DFT results

Crystal, Space group, System, Theory, Result, expt.
MoTa, Pm-3m, -, DFT-PBEsol, "crystallographic density Dx 14.10 g/cm³; mean distance to the closest neighbouring atom 2.767 angstrom; lattice parameter a 3.195 angstrom; ⟨dNN⟩ (Ta site, 8-fold coordination) 2.767 angstrom", -
Aurivillius-phase BaBi2Nb2O9, -, -, r²SCAN+D3(BJ), lattice parameter a 3.936 angstrom; cell parameter along the c axis 24.48 angstrom; crystallographic density Dx 7.751 g/cm³; mean distance to the closest neighbouring atom 2.110 angstrom, "a = 3.941, c = 25.638 Å (tetragonal Aurivillius (n=2), ceramic, 300 K, powder XRD)"
HfNbSnTi, P4mm, -, hybrid DFT (HSE06), lowest zone-centre optic mode frequency (negative when imaginary) 123.7 1/cm, -
V3Zn, Pm-3m, no spin, DFT-PBEsol, calculated Eg 0.0 eV, -
GeSe2, I-42d, -1% biaxial strain in the (110) plane, DFT (r2SCAN), mean atomic volume 28 Å³ per atom, -
Ti4Mn2Rh4Au2Al3Ga, Fmm2, -1.5% uniaxial strain along [010], HSEsol, calculated Eg 0.0 eV, -
LaO3Y, Pm-3m, -, HLE17, median of the optical transition energies 2.615 eV, -
Mg3Se2Sn3Te4, C2/m, -, PET-MAD-S 1.6 (machine-learned potential), lowest zone-centre optic mode frequency (negative when imaginary) 10.26 1/cm, -